When tetragonal Hf₄AgCu (space group P4/mmm, no. 123) is calculated with vdW-DF-cx, the mean atomic volume is 19 Å³ per atom.
When MoPt2 (space group Immm) (+1.6% biaxial strain in the (100) plane) is calculated with OFR2, the mean atomic volume is 15 Å³ per atom. Measurements on unstrained MoPt2 (Immm) find a volume of 15.06 Å³/atom (diffraction).
We ran r2SCAN on ZnC4H4Se3S (space group P1) and found that its mass density is 2.699 g/cc, its mean NN distance is 1.471 Å, its a-axis lattice constant is 5.971 Å, its unit-cell edge length b is 6.092 Å, its lattice parameter c is 7.677 Å and its mean nearest-neighbour distance of S is 1.672 Å.
When hexagonal Lu₂S (space group P6₃mc, no. 186) is calculated with HSE06, the bulk modulus K is 71 GPa.
We ran BEEF-vdW on trigonal TiV₅ (space group P3̄m1, no. 164) and found that its DOS within ~0.2 eV of EF is 1.840 states/eV per atom.
When tetragonal Ag₂HgO₄ (space group I4₁/a, no. 88) is calculated with PBEsol, the shear modulus (VRH average) is 32.16 GPa, the VRH-averaged elastic modulus E is 87.83 GPa, the C11 is 156.7 GPa, the C12 is 92.26 GPa and the C13 is 82.56 GPa.
We ran PET-OMAD-S+D3(BJ) (machine-learned potential) on Y2SSe2 (space group R-3m) and found that its C44 is 19.39 GPa and its ν_VRH is 0.259.
When SnB2Se4 (space group I422) is calculated with LDA, the E_form is -0.2 eV atom⁻¹.